Calculated properties

According to HSE06, delafossite CuAlO2 (R-3m) (remark: without LO-TO splitting) has a top zone-centre optical mode of 773 cm⁻¹. In the lab, it shows a highest zone-centre phonon of 767.2 cm⁻¹ (rhombohedral delafossite, Raman spectroscopy). At the r2SCAN level, RbY(TeO3)2 (Pnma, orthorhombic) (remark: without LO-TO splitting) shows a top zone-centre optical mode of 810 cm⁻¹. According to HSE06, Cs2TlBiF6 (Fm-3m) (remark: without LO-TO splitting) has a top zone-centre optical mode of 451 cm⁻¹. At the r2SCAN+rVV10 level, HgCd3Se4 (C2/m) (remark: without LO-TO splitting) shows a top zone-centre optical mode of 255 cm⁻¹. At the r2SCAN+rVV10 level, NaLiRa2F6 (Fm-3m, cubic) (remark: without LO-TO splitting) shows a top zone-centre optical mode of 415 cm⁻¹. According to r2SCAN+rVV10, SnICl (P21/m) (remark: without LO-TO splitting) has a top zone-centre optical mode of 243 cm⁻¹. At the r2SCAN level, perovskite HgTiO3 (R-3c, rhombohedral) (remark: without LO-TO splitting) shows a top zone-centre optical mode of 759 cm⁻¹. At the r2SCAN level, Ag2CdGeS4 (Pmn21) (remark: without LO-TO splitting) shows a top zone-centre optical mode of 385 cm⁻¹. At the r2SCAN level, FeGeS (P21/c, monoclinic) (remark: without LO-TO splitting) shows a top zone-centre optical mode of 419 cm⁻¹. According to r2SCAN, Na5Li4Ta3S12 (P2/c, monoclinic) (remark: without LO-TO splitting) has a top zone-centre optical mode of 411 cm⁻¹. According to r2SCAN+rVV10, ScTaS4 (P2/c) (remark: without LO-TO splitting) has a top zone-centre optical mode of 383 cm⁻¹. According to r2SCAN, K3GaO3 (C2/m, monoclinic) (remark: without LO-TO splitting) has a top zone-centre optical mode of 649 cm⁻¹. At the r2SCAN+rVV10 level, Pb3Sb2Te2S4 (R-3m, rhombohedral) (remark: without LO-TO splitting) shows a top zone-centre optical mode of 241 cm⁻¹. At the HSE06 level, TlCaF3 (Pm-3m) (remark: without LO-TO splitting) shows a top zone-centre optical mode of 390 cm⁻¹. At the r2SCAN level, KBi2SbO6 (R3) (remark: without LO-TO splitting) shows a top zone-centre optical mode of 714 cm⁻¹. At the r2SCAN+rVV10 level, Li3LuF6 (C2, monoclinic) (remark: without LO-TO splitting) shows a top zone-centre optical mode of 555 cm⁻¹. According to r2SCAN, Li2Mg2HfSe5 (C2/m) (remark: without LO-TO splitting) has a top zone-centre optical mode of 261 cm⁻¹. At the r2SCAN+rVV10 level, Pb2SnF6 (Pcc2) (remark: without LO-TO splitting) shows a top zone-centre optical mode of 439 cm⁻¹. According to r2SCAN, NbO2F (P-6m2, hexagonal) (remark: without LO-TO splitting) has a top zone-centre optical mode of 881 cm⁻¹. At the r2SCAN+rVV10 level, MgCN2 (R-3m, rhombohedral) (remark: without LO-TO splitting) shows a top zone-centre optical mode of 2142 cm⁻¹. At the r2SCAN level, Pb2ZnF6 (I4/mmm, tetragonal) (remark: without LO-TO splitting) shows a top zone-centre optical mode of 493 cm⁻¹. At the r2SCAN level, AgC4N3 (Fdd2) (remark: without LO-TO splitting) shows a top zone-centre optical mode of 2303 cm⁻¹. According to r2SCAN+rVV10, BiSbSe2S (Pnma, orthorhombic) (remark: without LO-TO splitting) has a top zone-centre optical mode of 315 cm⁻¹. According to r2SCAN, CsLiWO4 (P63, hexagonal) (remark: without LO-TO splitting) has a top zone-centre optical mode of 970 cm⁻¹.